When Mo2NiAg (Pmm2) is calculated with GGA-PBE, the average DOS within approximately ±0.4 eV of the Fermi level is 0.836 states/eV per atom.
When antiperovskite CdCNi3 (Pm-3m, no. 221) is calculated with LAK (remark: doubtful), the average DOS within approximately ±0.4 eV of the Fermi level is 0.636 states/eV per atom.
When Ta2HfNbV2C4 (Pm) (1 + 1 superlattice) is calculated with GGA-PBE, the average DOS within approximately ±0.4 eV of the Fermi level is 0.345 states/eV per atom.
We ran GGA-PBEsol on Ti4Ta2AlCrC4 (P-6m2) (1 + 1 superlattice) and found that its magnetic moment is 0.22 Bohr magnetons per atom.
We ran rev-vdW-DF2 on ZrWN2 (P-3m1) (1 + 1 superlattice) and found that its mean atomic volume is 11.1 A^3/atom.
We ran GGA-PBEsol on In2MnAlO6 (P-6m2, no. 187) (1/1 superlattice) and found that its mean atomic volume is 11.2 A^3/atom.
When Nb2W4IrPt (Pm) is calculated with PW91 (remark: doubtful: it includes the strain energy of another functional's geometry), the formation energy per atom is -0.13 eV/atom.
When orthorhombic SiSe2 (Ibam) is calculated with PET-OMat-S+D3(BJ) (machine-learned potential), the mean atomic volume is 27.1 A^3/atom. In the lab, it shows a volume of 28.25 Å³/atom (diffraction).
When In2GaAlAs2P2 (Pm, no. 6) (4/4 superlattice) is calculated with PET-MAD-S 1.6 (machine-learned potential), the mean atomic volume is 24.2 A^3/atom.
We ran LDA on InScGaAlO6 (R3) (2 + 2 superlattice) and found that its formation energy per atom is -2.85 eV/atom.
We ran r²SCAN on Ni2SnBi (P-3m1, no. 164) (2/2 superlattice) and found that its mean atomic volume is 18.0 A^3/atom.
When CuAu-ordered Ga2PAs (P-4m2) is calculated with PBEsol+D3(BJ), the mh* (harmonic average over directions) is 0.151 m_0, the G_VRH is 47.14 GPa, the VRH Young's modulus is 117.6 GPa, the C11 is 150.0 GPa, the C12 is 28.39 GPa and the C13 is 55.43 GPa.